Q: What does r²SCAN with spin–orbit coupling give for Pb(SeH)I in P63mc?
A: The r2SCAN E_g w/ SOC is 1.41 eV.

Q: What does r²SCAN with spin–orbit coupling give for C₁₀H₈CaO₁₁Zn in No. 13?
A: The r2SCAN E_g w/ SOC is 3.06 eV.

Task: estimate the r²SCAN with spin–orbit coupling result for La₅O₄(SeO₃)₂Cl₃ in No. 12.
Answer: r2SCAN E_g w/ SOC 4.22 eV

Task: estimate the r²SCAN with spin–orbit coupling result for C₁₄H₁₀O₂N₂Br₂ in No. 2.
Answer: r2SCAN E_g w/ SOC 1.91 eV

Task: estimate the r²SCAN with spin–orbit coupling result for HgGe(PO4)2 in C2/m.
Answer: r2SCAN E_g w/ SOC 3.17 eV

Q: What does r²SCAN with spin–orbit coupling give for Sr7Ir4O15 in P21?
A: The r2SCAN E_g w/ SOC is 0.41 eV.

Q: What does r²SCAN with spin–orbit coupling give for hcp argon?
A: The r2SCAN E_g w/ SOC is 9.58 eV.
Experimentally, Ar (Fm-3m) has a band gap of 14.15 eV.

Task: estimate the r²SCAN with spin–orbit coupling result for rhombohedral scandium(III) fluoride in No. 167.
Answer: r2SCAN E_g w/ SOC 7.06 eV

Task: estimate the r²SCAN with spin–orbit coupling result for LaPSe₄ in No. 11.
Answer: r2SCAN E_g w/ SOC 1.61 eV

Task: estimate the r²SCAN with spin–orbit coupling result for KAt (potassium astatide) in No. 225.
Answer: r2SCAN E_g w/ SOC 2.80 eV

Q: What does r²SCAN with spin–orbit coupling give for cubic aluminium antimonide?
A: The r2SCAN E_g w/ SOC is 1.28 eV.
In the lab, it shows a band gap of 1.6 eV (zincblende, 0 K).

Task: estimate the r²SCAN with spin–orbit coupling result for KYZnBr₆ in No. 163.
Answer: r2SCAN E_g w/ SOC 3.87 eV

Q: What does r²SCAN with spin–orbit coupling give for Ba₂Ac₂S₅ in No. 64?
A: The r2SCAN E_g w/ SOC is 2.48 eV.

Q: What does r²SCAN with spin–orbit coupling give for SrCuScTeSe₂ in No. 63?
A: The r2SCAN E_g w/ SOC is 0.55 eV.

Task: estimate the r²SCAN with spin–orbit coupling result for BeAl2O4 in Pnma.
Answer: r2SCAN E_g w/ SOC 7.35 eV
Measurements on BeAl2O4 (Pnma) find a band gap of 9.0 eV (single crystal, 300 K, estimate from VUV reflection and luminescence excitation spectra).

Q: What does r²SCAN with spin–orbit coupling give for Rb₃NaPbO₄ in No. 14?
A: The r2SCAN E_g w/ SOC is 2.18 eV.

Task: estimate the r²SCAN with spin–orbit coupling result for AgPd(BF₄)F₂ in No. 1.
Answer: r2SCAN E_g w/ SOC 1.34 eV

Q: What does r²SCAN with spin–orbit coupling give for Sr₆N₃H₂Br in No. 164?
A: The r2SCAN E_g w/ SOC is 2.20 eV.

Q: What does r²SCAN with spin–orbit coupling give for Tl₂AcScTe₄ in No. 10?
A: The r2SCAN E_g w/ SOC is 0.43 eV.

Task: estimate the r²SCAN with spin–orbit coupling result for KAl₃Si₃O₁₀(OH)₂ in No. 9.
Answer: r2SCAN E_g w/ SOC 5.58 eV

Task: estimate the r²SCAN with spin–orbit coupling result for NbCl5 in P21/c.
Answer: r2SCAN E_g w/ SOC 2.57 eV
In the lab, NbCl5 (C2/m) shows a band gap of 2.7 eV.

Q: What does r²SCAN with spin–orbit coupling give for CaPtF6 in C2/m?
A: The r2SCAN E_g w/ SOC is 2.96 eV.

Task: estimate the r²SCAN with spin–orbit coupling result for C₁₀H₈N₆Se₂Zn in No. 64.
Answer: r2SCAN E_g w/ SOC 2.18 eV

Task: estimate the r²SCAN with spin–orbit coupling result for Na₂SrZrF₈ in No. 82.
Answer: r2SCAN E_g w/ SOC 6.94 eV

Q: What does r²SCAN with spin–orbit coupling give for CsLa(SO₄)₂ (caesium lanthanum sulfate) in No. 147?
A: The r2SCAN E_g w/ SOC is 5.28 eV.

Q: What does r²SCAN with spin–orbit coupling give for Cs₂K₂Au₂O in No. 12?
A: The r2SCAN E_g w/ SOC is 1.01 eV.

Q: What does r²SCAN with spin–orbit coupling give for SrUSn₂S₆ in No. 146?
A: The r2SCAN E_g w/ SOC is 0.38 eV.

Q: What does r²SCAN with spin–orbit coupling give for C₂₂H₂₄Cl₂N₂O₄ in No. 2?
A: The r2SCAN E_g w/ SOC is 1.84 eV.

Q: What does r²SCAN with spin–orbit coupling give for CeHf7O16 in P-1?
A: The r2SCAN E_g w/ SOC is 2.22 eV.

Q: What does r²SCAN with spin–orbit coupling give for Rb₄Cu₂BiSb in No. 38?
A: The r2SCAN E_g w/ SOC is 1.07 eV.

Task: estimate the r²SCAN with spin–orbit coupling result for YNb₃S₆ in No. 193.
Answer: r2SCAN E_g w/ SOC 0.52 eV

Q: What does r²SCAN with spin–orbit coupling give for Li₃Al(BO₃)₂ in No. 2?
A: The r2SCAN E_g w/ SOC is 5.72 eV.